Computed values

Calculations on InGa2P3 (I-4m2) with DFT (PBEsol) yield an a of 3.937 angstrom, a c-axis lattice parameter of 16.84 angstrom, a calculated density of 4.417 g cm⁻³ and an average nearest-neighbor distance of 2.394 angstrom.

Calculations on Si2CGe (P3m1) (+1.5% biaxial strain in the (0001) plane) with DFT (PBE) yield an a of 3.524 angstrom, a c-axis lattice parameter of 17.70 angstrom, a calculated density of 3.686 g cm⁻³, an average nearest-neighbor distance of 2.071 angstrom, a min. Ge–1NN distance of 2.284 angstrom and a maximum first-shell bond length around germanium of 2.407 angstrom.

Calculations on Pb5C3Ge2 (R3m) with DFT (PBE) yield an a of 3.774 angstrom, a c-axis lattice parameter of 58.42 angstrom, a calculated density of 8.414 g cm⁻³, an average nearest-neighbor distance of 2.488 angstrom, a min. Pb–1NN distance of 2.311 angstrom and a maximum first-shell bond length around lead of 2.953 angstrom.

Calculations on MgCd2CoO4 (Cm) (-4.5% uniaxial strain along [001]) with DFT (PBEsol) yield an a of 5.953 angstrom, a lattice constant b of 3.438 angstrom, a c-axis lattice parameter of 10.64 angstrom, a calculated density of 5.673 g cm⁻³, an average nearest-neighbor distance of 2.012 angstrom and a min. Cd–1NN distance of 2.136 angstrom.

With DFT (PBEsol), we obtain for monoclinic Ti$_3$SiSe$_8$ (C2/m) an a of 11.06 angstrom, a lattice constant b of 7.130 angstrom, a c-axis lattice parameter of 6.265 angstrom, a calculated density of 5.404 g cm⁻³, an average nearest-neighbor distance of 2.479 angstrom and a lattice parameter β (conventional cell) of 90.96 degrees.

With r2SCAN meta-GGA, we obtain for cubic KLaHfTiO$_6$ (F-43m) an a of 7.997 angstrom, a calculated density of 6.498 g cm⁻³, an average nearest-neighbor distance of 2.136 angstrom, a min. Ti–1NN distance of 1.952 angstrom and a maximum first-shell bond length around titanium of 1.952 angstrom.

With r2SCAN meta-GGA, we obtain for tetragonal AlPO$_4$ (I-4) ((001)-plane biaxial strain: -1.5%) an a of 4.922 angstrom, a c-axis lattice parameter of 7.436 angstrom, a calculated density of 2.248 g cm⁻³, an average nearest-neighbor distance of 1.563 angstrom, a min. P–1NN distance of 1.528 angstrom and a maximum first-shell bond length around phosphorus of 1.528 angstrom. In experiments on unstrained AlPO4 (I-4), a = 4.85, c = 6.6 Å (diffraction). In experiments on unstrained AlPO4 (berlinite, hexagonal, P3121), the density is 2.618 g/cm³ (X-ray).

Calculations on Sc3InN4 (R-3m) (at 15 GPa) with DFT (PBEsol) yield an a of 3.141 angstrom, a c-axis lattice parameter of 30.41 angstrom, a calculated density of 5.861 g cm⁻³, an average nearest-neighbor distance of 2.199 angstrom, a min. Sc–1NN distance of 2.180 angstrom and a maximum first-shell bond length around scandium of 2.209 angstrom.

With DFT (PBE), we obtain for PbRe2O6 (R-3m) (-1.2% uniaxial strain along [0001]) an a of 10.61 angstrom, a c-axis lattice parameter of 11.17 angstrom, a calculated density of 9.270 g cm⁻³, an average nearest-neighbor distance of 1.999 angstrom, a min. Re–1NN distance of 1.894 angstrom and a maximum first-shell bond length around rhenium of 2.073 angstrom. When unstrained PbRe2O6 (rhombohedral phase I, R-3m) is measured, a = 10.37, c = 11.118 Å (300 K, hexagonal setting, powder XRD).

With DFT (PBEsol), we obtain for trigonal B$_2$AlN$_3$ (P3m1) an a of 2.738 angstrom, a c-axis lattice parameter of 13.62 angstrom, a calculated density of 3.404 g cm⁻³ and an average nearest-neighbor distance of 1.611 angstrom.

With r2SCAN meta-GGA, we obtain for orthorhombic W$_3$C (Pnma) an a of 5.552 angstrom, a lattice constant b of 7.553 angstrom, a c-axis lattice parameter of 4.979 angstrom, a calculated density of 17.93 g cm⁻³, an average nearest-neighbor distance of 2.176 angstrom and a min. W–1NN distance of 2.164 angstrom.

Calculations on trigonal MnNbAs$_2$ (P-3m1) ((0001)-plane biaxial strain: +2%) with DFT (PBEsol) yield an a of 3.481 angstrom, a c-axis lattice parameter of 6.127 angstrom, a calculated density of 7.688 g cm⁻³, an average nearest-neighbor distance of 2.484 angstrom, a min. Mn–1NN distance of 2.437 angstrom and a maximum first-shell bond length around manganese of 2.437 angstrom.

With DFT (PBE), we obtain for cubic Li (Im-3m) an a of 3.438 angstrom, a calculated density of 0.567 g cm⁻³ and an average nearest-neighbor distance of 2.977 angstrom. In the lab, Li (Im-3m) shows a = 3.5 Å (bcc, 298 K) and a density of 0.53 g/cm³ (bcc, 298 K).

With DFT (PBEsol), we obtain for orthorhombic ordered Zr$_{0.5}$Ti$_{0.5}$Ge (Pmma) an a of 7.607 angstrom, a lattice constant b of 3.811 angstrom, a c-axis lattice parameter of 4.726 angstrom, a calculated density of 6.893 g cm⁻³, an average nearest-neighbor distance of 2.693 angstrom and a min. Ge–1NN distance of 2.693 angstrom.

Calculations on tetragonal NbWO$_5$ (I4mm) (pressurized to 4 GPa) with DFT (PBE) yield an a of 5.256 angstrom, a c-axis lattice parameter of 9.173 angstrom, a calculated density of 4.676 g cm⁻³, an average nearest-neighbor distance of 1.865 angstrom, a min. Nb–1NN distance of 1.894 angstrom and a maximum first-shell bond length around niobium of 1.937 angstrom.

With DFT-LDA, we obtain for cubic Ba$_2$SbTaO$_6$ (Fm-3m) an a of 8.416 angstrom, a calculated density of 7.503 g cm⁻³ and an average nearest-neighbor distance of 2.201 angstrom.

With DFT (PBE), we obtain for orthorhombic TaWN$_2$ (Pmm2) an a of 2.890 angstrom, a lattice constant b of 2.912 angstrom, a c-axis lattice parameter of 5.042 angstrom, a calculated density of 15.37 g cm⁻³, an average nearest-neighbor distance of 2.214 angstrom and a min. W–1NN distance of 2.209 angstrom.

With PBE+D3(BJ), we obtain for orthorhombic CdSbSnI (Pmmn) an a of 4.208 angstrom, a lattice constant b of 4.290 angstrom, a c-axis lattice parameter of 13.31 angstrom, a calculated density of 6.635 g cm⁻³, an average nearest-neighbor distance of 3.066 angstrom and a min. Sn–1NN distance of 3.097 angstrom.

With DFT (PBE), we obtain for orthorhombic Sc$_2$CrFeB$_4$ (Pmmn) an a of 3.286 angstrom, a lattice constant b of 9.720 angstrom and a c-axis lattice parameter of 5.691 angstrom.

Calculations on rhombohedral MgZn$_6$O$_7$ (R3m) ((0001)-plane biaxial strain: +2%) with DFT (PBEsol) yield an a of 3.291 angstrom, a c-axis lattice parameter of 54.26 angstrom, a calculated density of 5.173 g cm⁻³, an average nearest-neighbor distance of 1.983 angstrom, a min. Mg–1NN distance of 1.985 angstrom and a maximum first-shell bond length around magnesium of 1.985 angstrom.

Calculations on zinc-blende BP with PBE+D3(BJ) yield an a of 4.505 angstrom, a calculated density of 3.035 g cm⁻³, an average nearest-neighbor distance of 1.951 angstrom and a shortest B nearest-neighbor distance of 1.951 angstrom. In the lab, BP (F-43m) shows a = 4.538 Å (zinc blende, single crystal, 100 K, single-crystal XRD) and a density of 2.97 g/cm³ (cubic).

With DFT (PBE), we obtain for MgCd2Se2Te (P3m1) an a of 4.454 angstrom, a c-axis lattice parameter of 10.88 angstrom, a calculated density of 4.750 g cm⁻³ and an average nearest-neighbor distance of 2.670 angstrom.

With r2SCAN meta-GGA, we obtain for GaSnAs2 (R-3m) (at 7.5 GPa) an a of 3.812 angstrom, a c-axis lattice parameter of 18.66 angstrom, a calculated density of 7.178 g cm⁻³, an average nearest-neighbor distance of 2.659 angstrom and a mean As-site bond distance (CN = 6) of 2.697 angstrom.

With PBE+U, we obtain for orthorhombic Li$_2$TiMn$_3$O$_8$ (Cmc2$_1$) an a of 5.776 angstrom, a lattice constant b of 10.50 angstrom and a c-axis lattice parameter of 9.533 angstrom.

With DFT (PBE), we obtain for rhombohedral La$_2$PbTiO$_6$ (R-3) ((0001)-plane biaxial strain: +1.2%) an a of 6.203 angstrom, a c-axis lattice parameter of 14.11 angstrom, a calculated density of 6.665 g cm⁻³, an average nearest-neighbor distance of 2.139 angstrom, a min. Pb–1NN distance of 2.562 angstrom and a maximum first-shell bond length around lead of 2.562 angstrom.

With DFT (PBE), we obtain for trigonal CoAg$_2$Al$_5$ (P-3m1) (+0.8% strain applied along the [0001] axis) an a of 2.860 angstrom, a c-axis lattice parameter of 17.77 angstrom, a calculated density of 5.401 g cm⁻³, an average nearest-neighbor distance of 2.701 angstrom, a min. Al–1NN distance of 2.446 angstrom and a maximum first-shell bond length around aluminum of 2.905 angstrom.

Calculations on Fe2O3 (R-3c) with DFT (PBEsol) yield an a of 4.691 angstrom, a c-axis lattice parameter of 13.18 angstrom, a calculated density of 6.333 g cm⁻³ and an average nearest-neighbor distance of 1.865 angstrom. Experiment gives Fe2O3 (hexagonal, R-3c) a density of 5.25 g/cm³ (298 K).

Calculations on tetragonal Mg$_2$SnZnO$_4$ (I4mm) (pressurized to 4 GPa) with DFT (PBEsol) yield an a of 3.046 angstrom, a c-axis lattice parameter of 19.30 angstrom, a calculated density of 5.500 g cm⁻³, an average nearest-neighbor distance of 2.060 angstrom, a min. Zn–1NN distance of 1.967 angstrom and a maximum first-shell bond length around zinc of 2.163 angstrom.

With PBE+U, we obtain for orthorhombic AgFeGe$_2$O$_6$ (C222) an a of 5.808 angstrom, a lattice constant b of 9.982 angstrom and a c-axis lattice parameter of 5.900 angstrom.

With DFT (PBE), we obtain for trigonal GaAlBN$_3$ (P3m1) (pressurized to 4 GPa) an a of 2.974 angstrom, a c-axis lattice parameter of 7.282 angstrom, a calculated density of 4.451 g cm⁻³, an average nearest-neighbor distance of 1.730 angstrom, a min. Al–1NN distance of 1.848 angstrom and a maximum first-shell bond length around aluminum of 1.881 angstrom.

With DFT (PBEsol), we obtain for monoclinic ordered MgSn$_{0.5}$Ge$_{0.5}$O$_3$ (Cm) ((100)-plane biaxial strain: +1.6%) an a of 12.63 angstrom, a lattice constant b of 3.199 angstrom, a c-axis lattice parameter of 6.090 angstrom, a calculated density of 4.644 g cm⁻³, an average nearest-neighbor distance of 1.879 angstrom and a min. Ge–1NN distance of 1.719 angstrom.

With DFT (PBEsol), we obtain for hexagonal RhCo$_3$ (P-6m2) an a of 2.550 angstrom, a c-axis lattice parameter of 8.029 angstrom, a calculated density of 10.27 g cm⁻³, an average nearest-neighbor distance of 2.455 angstrom, a min. Rh–1NN distance of 2.550 angstrom and a maximum first-shell bond length around rhodium of 2.557 angstrom.